DFT results

We ran GGA-PBEsol on Ga2AlP3 [Cm] and found that its energy relative to the ordered Imm2 structure is -0.217 meV atom⁻¹.
When InN [P-6m2, No. 187] is calculated with GGA-PBE, the atomic volume is 13.6 Å³ per atom. In the lab, InN (P63mc) shows a volume of 15.39 Å³/atom (diffraction).
We ran GGA-PBEsol on In₃GaPSb₃ [Pmm2, No. 25] ((001)-plane biaxial strain: +2.25%) and found that its distance from P to its farthest first-shell neighbor is 2.628 Å and its strain perpendicular to the (001) plane is -2.527 %.
When Ti₃MoCN₃ [Amm2, No. 38] ((001)-plane biaxial strain: -3%) is calculated with LDA, the average DOS within approximately ±0.2 eV of the Fermi level is 0.308 states/eV per atom.
When SnSi3C4 [P-43m] (+1.6% uniaxial strain along [111], other dimensions held) is calculated with r²SCAN, the calculated band-gap energy is 1.97 eV.
When Cs2SnCdI6 [P4/m] (-0.75% biaxial strain in the (100) plane) is calculated with GGA-PBEsol, the directional harmonic mean hole mass ⟨1/mh*⟩⁻¹ is 0.289 m_e.
We ran GGA-PBEsol on WSiC₂ [P3m1, No. 156] ((0001)-plane biaxial strain: +1%) (remark: doubtful: the average over energy may be far from the value at the Fermi level itself, and can even change the other way) and found that its average DOS within approximately ±0.2 eV of the Fermi level is 0.358 states/eV per atom.
When SnZnGe₂N₄ [Cm, No. 8] is calculated with LDA, the atomic volume is 13.1 Å³ per atom.
We ran PET-OMat-S (machine-learned potential) on Co2Ni3Si10 [Immm] and found that its B0 is 148 GPa.
When Ti₄GeSi [P-6m2, No. 187] is calculated with GGA-PBE, the density is 5.230 g/cm³, the mean nearest-neighbor separation is 2.603 Å, the cell parameter a is 4.473 Å, the lattice parameter c is 5.354 Å and the Ti-site bond distance averaged over the first neighbor shell is 2.824 Å.
We ran GGA-PBE on Gd₂MnAlO₆ [R-3, No. 148] and found that its heat of formation is -2.88 eV per atom.
When Li₂BrCl [Fd-3m, No. 227] is calculated with GGA-PBEsol, the heat of formation is -1.77 eV per atom.